At the DFT (r2SCAN) level, δ′-dititanium nitride shows an average volume per atom of 13 Å3/atom. In experiments on it, the volume is 12.58 Å³/atom (diffraction).
At the hybrid DFT (HSE06) level, barium diazide (Ba(N3)2) (C2/m, monoclinic) shows an average volume per atom of 18 Å3/atom.
At the DFT (r2SCAN) level, Ba2FeIO6 (Fm-3m, cubic) shows an average volume per atom of 14 Å3/atom.
At the DFT (r2SCAN) level, LiGaRh4O8 (F-43m, cubic) shows an average volume per atom of 11 Å3/atom.
At the DFT (r2SCAN) level, CaCuH2 (P4/mmm, tetragonal) shows an average volume per atom of 11 Å3/atom.
According to r2SCAN+rVV10, Th2SbTe (Fm-3m, cubic) has an average volume per atom of 28 Å3/atom.
At the hybrid DFT (HSE06) level, KBeP (P63/mmc) shows an average volume per atom of 21 Å3/atom.
According to DFT (r2SCAN), SrPdS2 (P4/mbm, tetragonal) has an average volume per atom of 21 Å3/atom.
At the DFT-PBEsol level, matlockite (lead chloride fluoride) (P4/nmm, tetragonal) shows an average volume per atom of 20 Å3/atom. Experiment gives PbClF (P4/nmm) a volume of 20.32 Å³/atom (diffraction).
At the DFT (r2SCAN) level, Sr3Tl5 (Cmcm) shows an average volume per atom of 32 Å3/atom.
At the DFT (r2SCAN) level, Ge2(OH)3F (P31m, trigonal) shows an average volume per atom of 13 Å3/atom.
According to r2SCAN+rVV10, La2H3 (P-3m1, trigonal) has an average volume per atom of 16 Å3/atom.
According to DFT (r2SCAN), BaMgSbAs (P4/nmm, tetragonal) has an average volume per atom of 30 Å3/atom.
According to r2SCAN+rVV10, B2 LaMg (Pm-3m) has an average volume per atom of 31 Å3/atom. In the lab, it shows a volume of 31.29 Å³/atom (diffraction).
At the DFT (r2SCAN) level, SrInAsO (P6_3mc, hexagonal) shows an average volume per atom of 23 Å3/atom.
At the hybrid DFT (HSE06) level, La3(B3O6)(BH4)2(BO3)(OH) (Pm, monoclinic) shows an average volume per atom of 13 Å3/atom.